Computed values

Crystal & Space group & Case & Method & Remark & Result & lab value \\
\hline
TmFe3Si2 & P6/mmm & - & r2SCAN meta-GGA & - & energy of formation -0.5 eV/atom & - \\
RuGa₂ & Fm3̄m, cubic & - & r2SCAN+rVV10 & - & density 8.11 g/cm³; cohesive energy 4.38 eV/atom; states at Fermi level 0.42 per eV per atom & - \\
alpha-NbPt₃ & - & (010) surface plane & r2SCAN meta-GGA & - & work function 5.0 eV & - \\
Ca₇Pt₂₄GeO₄₈ & Cmm2, orthorhombic & NM calculation & r2SCAN meta-GGA & - & volume 12 Å³/atom & - \\
ThCu₂Ge₂ & I4/mmm, tetragonal & - & r2SCAN, harmonic & - & lowest optical phonon at Γ (negative if imaginary) by r2SCAN -47 cm⁻¹; highest phonon at Γ without the LO shift by r2SCAN 247 cm⁻¹; lowest phonon among the waves that double the cell (negative if imaginary) by r2SCAN 15 cm⁻¹; most imaginary phonon (negative, or 0 if there is none) by r2SCAN -47 cm⁻¹; top of the phonon spectrum by r2SCAN 251 cm⁻¹ & - \\
ErMgNi & Cmcm & - & r2SCAN meta-GGA & - & volume 20 Å³/atom & - \\
HfRhCu₂ & I4/mmm, tetragonal & - & r2SCAN+rVV10 & - & volume 14 Å³/atom & - \\
MgCd₂ZnS₄ & I4̄2m, tetragonal & neutral vacant cadmium site (VCd), Cd-rich growth conditions & r2SCAN+rVV10 & - & defect formation energy 4.5 eV & - \\
Ni₂O(PO₄) & I4₁/amd, tetragonal & - & r2SCAN meta-GGA & the magnetic order is undecided & largest atomic moment 1.40 μB; magnetisation 0.00 T; size of the spin polarisation at Fermi level 0.00 %; lead of parallel spins over the best other order -6 meV per magnetic atom & - \\
BaSnTeO6 & P312 & - & HSE06 hybrid DFT & - & net moment 0.0 μB/atom & - \\
Co2VAl & Fm-3m & - & r2SCAN meta-GGA & - & volume 12 Å³/atom & - \\
Cd₂OS & Pna2₁, orthorhombic & - & r2SCAN+rVV10 & - & density 5.67 g/cm³; energy above competing phases 69 meV/atom; cohesive energy 3.13 eV/atom & - \\
HfTi₃N & C2/m, monoclinic & - & r2SCAN meta-GGA & - & shear modulus 78 GPa; Young's modulus 197 GPa & - \\
Hf₂V₃Co & R3̄m, rhombohedral & - & r2SCAN meta-GGA & - & elongation of the equilibrium shape 1.05; flatness of the equilibrium shape 1; mean surface energy of the equilibrium shape 2.69 J/m²; formation energy of a 5 nm particle 0.166 eV per atom; sphericity of the equilibrium shape 0.98 & - \\
Mg₂HgCdS₄ & I4̄2m, tetragonal & - & r2SCAN meta-GGA & - & electronic permittivity by r2SCAN 5.02 & - \\
AgCd₁₅Be₈O₂₄ & P1, triclinic & - & r2SCAN meta-GGA & - & bulk modulus 137 GPa & - \\
ordered BeTe₀.₆Se₀.₄ & C2, monoclinic & - & HSE06 hybrid DFT & - & calculated band gap 2.8 eV & - \\
AgBiTe & C2/m, monoclinic & - & r2SCAN+rVV10 & - & surface energy of the lowest termination of the easiest face 0.19 J/m²; work function of the lowest termination of the easiest face 4.33 eV & - \\
Na₃PtIn₃O₈ & R3̄m, rhombohedral & - & r2SCAN meta-GGA & - & energy of formation -1.7 eV/atom & - \\
SmErO3 & Pnma & - & r2SCAN meta-GGA & 4f moments left out & net moment 0.0 μB/atom & - \\
Ca₂VWO₆ & P2₁/c, monoclinic & - & r2SCAN meta-GGA & - & density 5.92 g/cm³; energy above competing phases -12 meV/atom; cohesive energy 6.29 eV/atom & - \\
Al₂S₃ & Cc, monoclinic & - & r2SCAN meta-GGA & - & density 2.28 g/cm³; energy above competing phases -68 meV/atom; cohesive energy 4.45 eV/atom & Al2S3 (P61): cohesive energy = 4.59 eV per atom (heats of formation); Al2S3 (hexagonal, P63mc): density = 2.37 g/cm³ \\
Ti₆CoAs₂ & P6̄2m, hexagonal & - & r2SCAN meta-GGA & - & density 5.91 g/cm³; energy above competing phases 13 meV/atom; cohesive energy 5.00 eV/atom; states at Fermi level 0.58 per eV per atom & - \\
BaLu₂O₄ & Cmcm, orthorhombic & - & r2SCAN meta-GGA & - & shear modulus 66 GPa; Young's modulus 170 GPa & - \\
BaPd₂PbAs & P4/nmm, tetragonal & - & r2SCAN meta-GGA & - & energy of formation -0.7 eV/atom & - \\
RbHfF₅ & Cmce, orthorhombic & - & r2SCAN meta-GGA & - & volume 15 Å³/atom & RbHfF5 (P21/c): volume = 14.90 Å³/atom (diffraction) \\
Ni2TaAl & Fm-3m & - & r2SCAN meta-GGA & - & energy of formation -0.5 eV/atom & - \\
Ba2Ca2Zn & I4/mmm & - & r2SCAN+rVV10 & - & net moment 0.1 μB/atom & - \\
Co15AgB16 & Cm & - & r2SCAN meta-GGA & - & shear modulus 143 GPa; Young's modulus 371 GPa & - \\
Hg₂Cd₂ZnTe₅ & I4̄m2, tetragonal & (001) surface plane & r2SCAN meta-GGA & - & surface energy 0.1 J/m2 & - \\
Ti₂Ge & I4/mmm, tetragonal & - & r2SCAN+rVV10 & - & energy of formation -0.7 eV/atom & - \\
Sc₃Ni₂Si₃ & Cmcm, orthorhombic & - & GGA-PBEsol & - & density 4.56 g/cm³; energy above competing phases -1 meV/atom; states at Fermi level 0.39 per eV per atom & - \\